First-principles data

## rhombohedral Ba2BiTaO6, +2% (0001) biaxial strain
HSE06@PBE results
calculated smallest direct gap: 3.596 eV
experimental value: Ba2BiTaO6 (R-3): band gap = 3.2 eV (film, 40 nm, optical absorption)

## CSn2SiO8 (space group P3m1)
PW91 results
calculated smallest direct gap: 1.130 eV

## In5P4As (space group R3m), +2.25% shear strain between [0001] and [1-100]
PBEsol results
calculated smallest direct gap: 0.233 eV

## Al4As3Sb (space group R3m)
PBEsol results
calculated smallest direct gap: 0.537 eV

## YScGa2N4 (space group I-4)
PBEsol results
calculated smallest direct gap: 2.692 eV

## HfZrTi2O8 (space group I-4), +1.5% (001) biaxial strain
PBE0 results
calculated smallest direct gap: 5.525 eV

## GeSiO4 (space group Pc), +0.5% strain applied along the [010] axis
HSE06@PBE results
calculated smallest direct gap: 6.214 eV

## zincblende ZnS
GW (G0W0@PBE) results
calculated smallest direct gap: 3.387 eV
experimental value: band gap = 3.66 eV (zincblende, 300 K)

## Pb2ZrSnO6 (space group Fm-3m), at 2.5 GPa
AM05 results
calculated smallest direct gap: 2.545 eV

## In2GaAlN4 (space group Pc), +1.6% (001) biaxial strain
HSE06@PBE results
calculated smallest direct gap: 1.801 eV

## SnSi5C6 (space group P3m1), biaxially strained by +2.4% in the (0001) plane, cell otherwise fixed
GFN1-xTB (tight binding) results
calculated smallest direct gap: 2.634 eV

## NbRhS4, freestanding sheet
HSE06 results
calculated smallest direct gap: 0.901 eV

## AgCu7O4 (space group P2/m), -0.75% (010) biaxial strain
PBEsol results
calculated smallest direct gap: 0.506 eV

## CaSrTi2O6 (space group P4/mmm), at 12 GPa
r2SCAN results
calculated smallest direct gap: 2.794 eV

## ScPb2TaO6 (space group Amm2)
HSE06 results
calculated smallest direct gap: 3.961 eV

## YInGa4Al2N8 (space group Pm), +1.2% strain applied along the [100] axis
PBEsol results
calculated smallest direct gap: 1.422 eV

## cubic Ca3PCl3
HSE06 results
calculated smallest direct gap: 2.836 eV

## orthorhombic ZnGeN2 (space group Pna21)
PBE0@PBE results
calculated smallest direct gap: 3.681 eV
experimental value: band gap = 3.2 eV (powder, diffuse reflectance at room temperature)

## B1 InN, fixed ZrN cell
LDA results
calculated smallest direct gap: 1.293 eV
experimental value: unstrained InN (P63mc): band gap = 0.7 eV (approximate)

## Al2AsSb (space group P3m1)
PBEsol results
calculated smallest direct gap: 0.219 eV

## M'-YTaO4 (space group P2/c), biaxially strained by -2.25% in the (001) plane, cell otherwise fixed
HSE06 results
calculated smallest direct gap: 6.048 eV
experimental value: unstrained YTaO4 (C2/c): band gap = 5.0 eV (transmittance)

## cubic perovskite YAlO3
HSE06@PBE results
calculated smallest direct gap: 5.375 eV

## Ga2PAs (space group Pmn21)
r²SCAN+rVV10 results
calculated smallest direct gap: 1.608 eV
experimental value: GaP0.5As0.5 (alloy, F-43m): smallest direct gap = 2.04 eV (polycrystal, 1e+17 carriers per cm³, 300 K, electroreflectance)

## GaTe, freestanding sheet
HSE06 results
calculated smallest direct gap: 2.568 eV